We ran DFT (PBE) on ScGaAl2O6 in R3, #146 (remark: without LO-TO splitting) and found that its highest optical phonon frequency at Γ is 675 cm-1.
When Ba2ZrTiO6 in P4mm, #99 is calculated with DFT (PBEsol) (remark: without LO-TO splitting), the highest optical phonon frequency at Γ is 747 cm-1.
When Sn (diamond cubic (alpha-Sn), Fd-3m) is measured, the highest zone-centre phonon is 198 cm⁻¹ (film, 300 K, Raman spectroscopy). When α-Sn in Fd-3m (at 3 GPa) is calculated with MACE-MPA-0 (machine-learned potential) (remark: without LO-TO splitting), the highest optical phonon frequency at Γ is 171 cm-1.
When L12 MgAg3 in Pm-3m (+0.5% biaxial strain in the (001) plane) is calculated with optB88-vdW (remark: without LO-TO splitting), the highest optical phonon frequency at Γ is 216 cm-1.